r2SCAN+D3(BJ) run on Sn3TeSe5 [P3m1] finished: theoretical bandgap energy = 0.00 eV
HSE06 hybrid DFT run on orthorhombic TiTaNi2Al4 [Pmm2], [001] axis strained uniaxially by -3% finished: theoretical bandgap energy = 0.00 eV
r2SCAN meta-GGA run on cubic nickel orthogermanate [Fd-3m], under 8 GPa pressure finished: minimum optical phonon frequency ω_min at the Γ point (imaginary modes negative) = 173.1 1/cm
r2SCAN meta-GGA run on monoclinic CdAsS2Br [C2/m] finished: hole eff. mass (directional harmonic avg.) = 0.843 m_e
Stillinger-Weber (force field) run on monoclinic Cd4Hg2S3TeSe2 [Cm], biaxially strained by -1.2% in the (001) plane finished: E(ε) − E(0) = 2.715 meV atom⁻¹, ⟨σ∥⟩ (tension positive) = -1.345 GPa
optB88-vdW run on orthorhombic LiCu3 [Pmm2] finished: DOS near EF (about ±0.2 eV) = 0.319 states/eV per atom
r2SCAN+SOC run on Ba3Cd3SbAs2H3 [R3] finished: cell volume per atom = 24.2 Å3/atom
r2SCAN+D3(BJ)-ATM run on ScTi5W2Zn4 [I4/mmm] finished: cell volume per atom = 16.0 Å3/atom
DFT (PBEsol) run on monoclinic ordered Ge0.2Si0.8C [Cm] finished: ΔHf = 0.61 eV atom⁻¹
PET-OMAD-S (machine-learned potential) run on B1 magnesium selenide finished: cell volume per atom = 20.2 Å3/atom
HSE06 hybrid DFT run on orthorhombic Ta3WCo2 [Fmm2], biaxially strained by +1.5% in the (001) plane finished: cell volume per atom = 15.1 Å3/atom
PET-MAD-S 1.6 (machine-learned potential) run on tetragonal Ba2Li [I4/mcm] finished: minimum optical phonon frequency ω_min at the Γ point (imaginary modes negative) = 15.32 1/cm
HSE06 hybrid DFT run on TaRuIrAl [Pmmm] (remark: without LO-TO splitting) finished: highest optical phonon frequency at Γ = 319 1/cm
PET-OMAD-S (machine-learned potential) run on tetragonal Ba2SrIn [P4mm] finished: ΔHf = -0.22 eV atom⁻¹
DFT-LDA run on wurtzite boron monophosphide, [11-20] axis strained uniaxially by +1.6% finished: cell volume per atom = 11.5 Å3/atom [expt.: unstrained BP (F-43m): volume 11.68 Å³/atom (diffraction)]
MACE-MPA-0 (machine-learned potential) run on orthorhombic Cu4AgIn [Cmmm] (remark: without LO-TO splitting) finished: highest optical phonon frequency at Γ = 201 1/cm
DFT-LDA run on monoclinic ScHOSe [P2_1/m] finished: effective mass of electrons = 1.16 m_e
r2SCANh run on GdAlO3 [R-3c] finished: net magnetic moment μ = 1.40 μB/atom
HSE06 hybrid DFT run on tetragonal titanium monosilicide [P4/mmm] (remark: doubtful: it includes the strain energy of another functional's geometry) finished: ΔHf = 0.08 eV atom⁻¹ [expt.: TiSi (orthorhombic, Pnma): formation enthalpy -39.2 kcal/mol]
DFT (PBEsol) run on cubic Ir7Ga [Fm-3m] finished: ΔHf = -0.06 eV atom⁻¹
r2SCAN meta-GGA run on 4H-carborundum, initial space group P63mc finished: cell volume per atom = 10.3 Å3/atom [expt.: SiC (R3m): volume 10.33 Å³/atom (diffraction)]
DFT-LDA run on orthorhombic SnSi5 [Imm2], [001] axis strained uniaxially by -4.5% finished: cell volume per atom = 21.5 Å3/atom
PBEsol+DMFT run on orthorhombic Fe3MnB2 [Fmm2] finished: long-time d-shell moment in the paramagnet (maximum over sites) = 1.513 μ_B, largest instantaneous d-shell moment m_inst = 2.431 μ_B, quasiparticle mass enhancement = 2.557
LDA (VWN) run on GaAs [P42/mnm], +3.6% biaxial strain in the (001) plane finished: theoretical bandgap energy = 0.00 eV [expt.: unstrained GaAs (phase not stated): band gap 1.42 eV (crystalline material)]
MACE-MPA-0 (machine-learned potential) run on Cs5RbAu4I2 [C2/m] finished: ΔHf = -0.77 eV atom⁻¹
EAM (force field) run on B11 TiAg [P4/nmm] finished: cell volume per atom = 17.7 Å3/atom [expt.: TiAg (P4/mmm): volume 17.17 Å³/atom (diffraction)]
HSE06 hybrid DFT run on monoclinic CdSnGeO5 [C2/c] (remark: without LO-TO splitting) finished: highest optical phonon frequency at Γ = 853 1/cm
DFT (PBEsol) run on trigonal SrCu2F6 [P-31m] finished: ΔHf = -2.26 eV atom⁻¹
WC run on Ti2Ag [I4/mmm], -1.5% uniaxial strain along [001] (remark: without LO-TO splitting) finished: highest optical phonon frequency at Γ = 301 1/cm
BLYP run on A15 V3Au [Pm-3n] finished: cell volume per atom = 15.1 Å3/atom [expt.: V3Au (Pm-3m): volume 15.57 Å³/atom (diffraction)]
r2SCAN meta-GGA run on monoclinic GaAl3N3As [Pm], [100] axis strained uniaxially by -0.8% finished: DOS near EF (about ±0.2 eV) = 0.043 states/eV per atom, E(ε) − E(0) = 0.648 meV atom⁻¹, uniaxial stress (tension positive) = -1.983 GPa
PET-MAD-S 1.6 (machine-learned potential) run on BaZnSi3 [I-4m2] finished: ΔHf = -0.20 eV atom⁻¹